| Compound | Symmetry | Functional | Remark | Result | measured |
|---|---|---|---|---|---|
| Pa₂USb₂N₃ | P4/nmm | r2SCAN meta-GGA | the magnetic order is undecided | maximum local moment m_max 1.54 Bohr magnetons; net magnetization 0.21 T; absolute value of the spin polarization at E_F 74 %; energy of the lowest non-ferromagnetic order relative to the ferromagnetic state 0.0 meV per magnetic atom | - |
| double perovskite La₂NiTiO₆ | - | r2SCAN+U | - | maximum local moment m_max 1.64 Bohr magnetons; energy of the lowest non-ferromagnetic order relative to the ferromagnetic state -72 meV per magnetic atom | ordered moment 2.05 μB (for Ni, 1.5 K, neutron powder diffraction) |
| PbCr₂S₄ | P2/m | r2SCAN+rVV10 | - | maximum local moment m_max 2.79 Bohr magnetons; net magnetization 0.48 T; energy of the lowest non-ferromagnetic order relative to the ferromagnetic state 6.2 meV per magnetic atom | - |
| Cs₂Fe₂O₃Se | Pma2 | r2SCAN meta-GGA | - | maximum local moment m_max 3.39 Bohr magnetons; net magnetization 0.00 T; energy of the lowest non-ferromagnetic order relative to the ferromagnetic state -528 meV per magnetic atom | - |